DFT results

Compound; Symmetry; Case; Functional; Result; experiment
wurtzite AlSb; -; -; LDA; V/N 28.7 Å³/atom; AlSb (F-43m): volume = 28.86 Å³/atom (diffraction)
GeSe; -; two-dimensional crystal, uniaxially strained in-plane by +1%, normal to a shortest lattice vector; PBEsol; "energy difference ΔE with respect to the unstrained lattice 0.172 meV atom⁻¹; uniaxial stress (tension positive) 0.239 N/m"; -
InAlAsSb; Pmm2; -; PBEsol; V/N 29.2 Å³/atom; -
Ge3Si3N8; Pm; -0.5% uniaxial strain along [100]; HSE06@PBE; calculated lowest direct band-gap energy E_dir 4.701 eV; -
WTa2; Fmmm; -; PBEsol; calculated bandgap 0.00 eV; -
fluorite-type SnO2; Fm-3m; -; rigid-ion Morse (force field); V/N 10.9 Å³/atom; SnO2 (P42/mnm): volume = 11.91 Å³/atom (diffraction)
RuNiAl₂; P4mm; uniaxial [001] strain of +1%; PBE; "lattice constant a 2.991 Å; unit-cell parameter c 17.38 Å; theoretical density 6.851 g/cm³; mean nearest-neighbour (NN) spacing 2.546 Å; min. Ru–1NN distance 2.542 Å; longest center-to-vertex distance in the Ru coordination polyhedron 3.080 Å"; -
zinc-blende InAs; F-43m; -0.75% uniaxial strain along [111]; GFN1-xTB (tight binding); V/N 28.1 Å³/atom; unstrained InAs (F-43m): volume = 27.79 Å³/atom (diffraction)